DFT results

PBE0@PBE run on trigonal SnSi5C6 [P3m1, no. 156], +1.6% [0001] uniaxial strain finished: theoretical minimum direct energy gap = 3.938 eV
PBEsol run on Cs2BaV4O12 [P4/mmm] finished: average electron effective mass = 2.26 mₑ
PBE run on CrVO4-type ferric phosphate, +1% biaxial strain parallel to (001) (remark: doubtful: the average over energy may be far from the value at the Fermi level itself, and can even change the other way) finished: DOS within ~0.4 eV of E_F = 0.220 states/eV per atom, spin polarization near the Fermi level = -13.92 %
HSE06@PBE run on orthorhombic CsInOS [Pmm2, no. 25], external pressure of 4.5 GPa finished: theoretical minimum direct energy gap = 1.680 eV
PBE run on tetragonal Ti2CS2 [I4/mmm, no. 139] (remark: doubtful) finished: DOS within ~0.2 eV of E_F = 0.237 states/eV per atom
PBE+D3(BJ) run on trigonal ZrWSe2S2 [P3m1, no. 156] finished: ΔE_f = -0.96 eV per atom
CHGNet 0.3.0 (machine-learned potential) run on B-phase vanadium dioxide, external pressure of 3 GPa finished: relative enthalpy (anatase = 0) = 0.430 meV atom⁻¹
rev-vdW-DF2 run on PbGe2C [P3m1], at 4 GPa finished: cell volume per atom = 18.4 Å³/atom
HSE06@PBE run on wurtzite beryllium telluride [P63mc, no. 186], -1.2% biaxial strain parallel to (0001) finished: theoretical band-gap energy = 2.84 eV; vs measured: unstrained BeTe (F-43m): band gap 2.8 eV
PBEsol run on rhombohedral Zr2Nb3C2N3 [R3m, no. 160], -2% biaxial strain parallel to (11-20) finished: DOS within ~0.2 eV of E_F = 0.330 states/eV per atom, elastic strain energy = 17.55 meV atom⁻¹, mean in-plane stress (negative in compression) = -12.73 GPa
rVV10 run on hexagonal SbB3N4 [P-6m2, no. 187] finished: theoretical band-gap energy = 0.00 eV
HSE06@PBE run on monoclinic In2AlPAs2 [Cm, no. 8], external pressure of 3 GPa finished: theoretical minimum direct energy gap = 1.837 eV
PBE0@PBE run on hexagonal silicon dioxide [P6222, no. 180], +0.5% biaxial strain parallel to (0001) finished: theoretical minimum direct energy gap = 8.418 eV; vs measured: unstrained SiO2 (P42/mnm): optical gap 8.75 eV (single crystal, 290 K, optical absorption threshold)
LDA run on rhombohedral BiRuO3 [R3c, no. 161], -0.8% biaxial strain parallel to (0001) finished: cell volume per atom = 11.5 Å³/atom
LDA run on trigonal Cu3Fe3SSe5 [P3m1, no. 156], +3% biaxial strain parallel to (0001) finished: DOS within ~0.4 eV of E_F = 0.798 states/eV per atom, spin polarization near the Fermi level = -30.10 %, maximum spin magnetic moment on a single atom = 3.029 μ_B
HSE06@PBE run on trigonal molybdenum sulfide selenide [P-3m1, no. 164], +0.8% biaxial strain parallel to (0001) finished: theoretical band-gap energy = 0.89 eV; vs measured: MoSeS (Janus 1H monolayer, P3m1): optical gap 1.75 eV (monolayer, 77 K, photoluminescence)
GLLB-SC run on rhombohedral thallium bismuth sulfide [R-3m, no. 166] finished: theoretical band-gap energy = 1.31 eV; vs measured: band gap 0.4 eV
PBEsol run on NaMgAs [P4/nmm], -2.25% biaxial strain in the (001) plane finished: elastic strain energy = 5.669 meV atom⁻¹, mean in-plane stress (negative in compression) = -1.846 GPa
PBE run on rhombohedral manganese metagermanate [R3c, no. 161] finished: unit cell dimension a = 5.197 Å, lattice parameter c = 13.32 Å, density ρ = 5.615 g/cm3, average nearest-neighbor distance = 1.946 Å, minimum first-shell distance around O = 1.911 Å, longest O bond length in the first coordination shell = 2.308 Å; vs measured: MnGeO3 (orthopyroxene (enstatite type), Pbca): density 4.777 g/cm³ (X-ray lattice constants)
r2SCAN run on hexagonal Ca2BiH [P-6m2, no. 187], external pressure of 6 GPa finished: cell volume per atom = 30.3 Å³/atom
PBEsol run on orthorhombic ordered Hf0.5Zr0.5NbO4 [Amm2, no. 38], +1% biaxial strain parallel to (001) finished: elastic strain energy = 3.753 meV atom⁻¹, mean in-plane stress (negative in compression) = 5.888 GPa
PBE run on tetragonal ordered Ba0.5Sr0.5HfO3 [P4/mmm, no. 123], -1% [001] uniaxial strain finished: theoretical band-gap energy = 3.63 eV
PBEsol run on TiNbAlC [P-6m2], +1.6% biaxial strain in the (0001) plane finished: DOS within ~0.2 eV of E_F = 0.368 states/eV per atom, elastic strain energy = 7.520 meV atom⁻¹, mean in-plane stress (negative in compression) = 5.362 GPa
optB88-vdW run on 2H-tungsten telluride finished: lowest Γ-point phonon frequency excluding acoustic modes (imaginary reported as negative) = 16.40 cm-1
PET-OMAD-S (machine-learned potential) run on tetragonal ordered Ga0.5In0.5YAs2 [P4/mmm, no. 123] finished: ΔE_f = -0.69 eV per atom
rev-vdW-DF2 run on hexagonal InGe [P63/mmc, no. 194] finished: DOS within ~0.2 eV of E_F = 0.472 states/eV per atom
PBE run on orthorhombic ordered Hf0.5Zr0.5O2 [Pmn21, no. 31], external pressure of 20 GPa finished: average electron effective mass = 0.69 mₑ
PET-OMat-S (machine-learned potential) run on hexagonal HfMn6Sn6 [P6/mmm, no. 191], -1.5% [0001] uniaxial strain finished: elastic strain energy = 2.543 meV atom⁻¹, uniaxial normal stress (compression negative) = -3.165 GPa
PBEsol run on tetragonal Co8PN [P-42m, no. 111] finished: ΔE_f = 0.23 eV per atom
PBE run on cubic Hf4C3N [Pm-3m, no. 221] finished: DOS within ~0.2 eV of E_F = 0.179 states/eV per atom
vdW-DF run on rhombohedral AuGaNI [R3m, no. 160] finished: DOS within ~0.2 eV of E_F = 0.337 states/eV per atom
PBE run on CuNi3Sn2Bi [Cm], +2% uniaxial strain along [001] finished: cell volume per atom = 17.9 Å³/atom